We ran G0W0+BSE on spinel MgIn2O4 in Fd-3m, no. 227 and found that its BSE refractive index at 589 nm is 1.996.
We ran G0W0+BSE on Sc2InGaN4 in C2/m and found that its BSE refractive index at 589 nm is 2.949.
When KLiZnSe2 in I-4m2, no. 119 (in the unit cell of KLiZnS2) is calculated with HSE06+BSE, the BSE refractive index at 589 nm is 2.520.
When ordered AlP0.5As0.5 in R3m, no. 160 is calculated with HSE06+BSE, the BSE refractive index at 589 nm is 3.257.
We ran G0W0+BSE on cubic AlN in F-43m, no. 216 and found that its BSE refractive index at 589 nm is 2.198. Experimentally, AlN (P63mc) has a refractive index of 2.15 (at 413.3 nm).
We ran HSE06+BSE on Ag2TlPO4 in I-42m (on the lattice of Na2TlPO4) and found that its BSE refractive index at 589 nm is 2.213.
We ran HSE06+BSE on CaZrO3 in R-3c, no. 167 and found that its BSE refractive index at 589 nm is 2.166. Measurements on CaZrO3 (orthorhombic perovskite, Pnma) find a refractive index of 2.05 (at 589 nm, least principal value).
We ran HSE06+BSE on Ba2Ga2O5 in C2/m, no. 12 and found that its BSE refractive index at 589 nm is 2.039.
When Mg4SiGeO8 in F-43m is calculated with HSE06+BSE, the BSE refractive index at 589 nm is 1.788.
We ran G0W0+BSE on Ba2YSbO6 in Fm-3m, no. 225 (in the unit cell of Ba2ScSbO6) and found that its BSE refractive index at 589 nm is 2.071.
When CaIrO3-type MgGeO3 is calculated with HSE06+BSE, the BSE refractive index at 589 nm is 1.927. In the lab, MgGeO3 (phase not stated) shows a refractive index of 1.759 (at 589 nm, greatest principal value).
We ran HSE06+BSE on Mg3CdSe4 in P-43m and found that its BSE refractive index at 589 nm is 2.559.
We ran G0W0+BSE on KLiTe in P-6m2 and found that its BSE refractive index at 589 nm is 2.193.
We ran HSE06+BSE on RbLi2SeCl in I4mm, no. 107 and found that its BSE refractive index at 589 nm is 2.025.
When lonsdaleite (C) (starting from the lonsdaleite prototype) is calculated with HSE06+BSE, the BSE refractive index at 589 nm is 2.430. In the lab, C (diamond, Fd-3m) shows a refractive index of 2.417 (average index).
We ran G0W0+BSE on Sr4HfGe3O12 in P-1, no. 2 (in the unit cell of Ca4HfGe3O12) and found that its BSE refractive index at 589 nm is 1.940.
We ran HSE06+BSE on KLuO2 in R3m, no. 160 and found that its BSE refractive index at 589 nm is 1.927.
We ran HSE06+BSE on YGa3Al2N6 in P-4m2, no. 115 (in the unit cell of ScGa3Al2N6) and found that its BSE refractive index at 589 nm is 2.455.
We ran HSE06+BSE on Ba4ZrSnO8 in Cmmm, no. 65 and found that its BSE refractive index at 589 nm is 2.136.
We ran HSE06+BSE on LaLuO3 in P6_3/mmc, no. 194 and found that its BSE refractive index at 589 nm is 2.069.
When Cs2SrZnBr6 in Fm-3m, no. 225 is calculated with G0W0+BSE, the BSE refractive index at 589 nm is 1.817.
We ran HSE06+BSE on LuScNb2O8 in I-4m2, no. 119 (in the unit cell of LuScV2O8) and found that its BSE refractive index at 589 nm is 2.165.
When MgAl2O4 in Cmcm, no. 63 ([001] axis strained uniaxially by -0.5%) is calculated with G0W0+BSE, the BSE refractive index at 589 nm is 1.764. In experiments on unstrained MgAl2O4 (spinel, Fd-3m), the refractive index is 1.719 (at 589 nm, artificial).
When rhombohedral perovskite LaAlO3 (biaxially strained by +1.6% in the (10-10) plane) is calculated with HSE06+BSE, the BSE refractive index at 589 nm is 2.157. Experimentally, unstrained LaAlO3 (R-3c) has a refractive index of 2 (at 1240 nm, spectroscopic ellipsometry).